## CoNi5 [Cmmm]
MEAM (force field) results
volume per atom: 11 Å³/atom

## Ir$_{3}$AgCu$_{4}$ [Pmm2, no. 25]
SG4 results
calculated energy band gap: 0.0 eV

## Mo7Ni3 [C2/m]
PBEsol+DMFT results
largest local d moment surviving at long times in the paramagnet: 0.096 μB
max. instantaneous d moment: 1.760 μB
ratio of the quasiparticle effective mass to the band mass: 1.191

## C$_{4}$MnNS$_{5}$ [C2/c, no. 15]
HSE06 results
calculated energy band gap: 1.9 eV

## In$_{5}$Ga$_{2}$PSb$_{6}$ [R3m, no. 160], +2% (0001) biaxial strain
r2SCAN results
lattice strain Δd/d$_{0}$ of the (0001) planes: -1.055 %

## C4Cl4S3 [P-1]
HSE06+D3(BJ) results
calculated lowest direct bandgap: 3.163 eV
harmonic average of the effective mass of holes over crystal directions: 3.864 m0

## InB$_{3}$PBi$_{3}$ [Pmm2, no. 25]
SCAN+rVV10 results
calculated energy band gap: 0.0 eV

## Zn$_{4}$ScAlO$_{7}$ [P6$_{3}$/mmc, no. 194]
r2SCAN results
average electron effective mass: 0.32 m0

## AsCl3 [R-3], at 6 GPa
LDA results
remark: doubtful: it relaxed to a cell whose proportions differ from the given one's by over 8%
lowest q = 0 optical phonon frequency ν$_{opt}$ (minus sign if imaginary): 77.59 1/cm

## ZrSnSe$_{2}$Te$_{2}$ [P2/m, no. 10]
rVV10 results
compression modulus: 32 GPa

## SnSb [Pmna, no. 53]
optB88-vdW results
remark: doubtful: it includes the strain energy of another functional's geometry
ΔE$_{f}$: 0.1 eV atom⁻¹

## Eu$_{4}$Sb$_{2}$O [I4/mmm, no. 139]
PBEsol results
calculated energy band gap: 0.0 eV

## delta-AuSn [P63/mmc], -2% biaxial strain in the (0001) plane
r2SCAN results
average DOS within approximately ±0.2 eV of the Fermi level: 0.325 states/eV per atom
mean Fermi velocity ⟨v$_{F}$⟩: 11.81 10⁵ m/s
mean in-plane stress σ$_{∥}$ (positive = tensile): -3.223 GPa

## Li2CN2 [I4/mmm], +1% biaxial strain in the (001) plane
HSE06@PBE results
calculated lowest direct bandgap: 4.801 eV

## BaEuAg$_{2}$Cu$_{2}$Ge$_{4}$ [C222, no. 21], +2% strain along the [001] axis, no transverse cell relaxation
HISS results
remark: doubtful
average DOS within approximately ±0.2 eV of the Fermi level: 0.297 states/eV per atom

## MoO$_{3}$ [Cmcm, no. 63], +1.6% (100) biaxial strain
HSE06 results
calculated lowest direct bandgap: 1.919 eV
experiment: MoO3 (orthorhombic alpha-MoO3, Pnma): smallest direct gap = 3.2 eV (nanostructure, diffuse reflectance spectroscopy)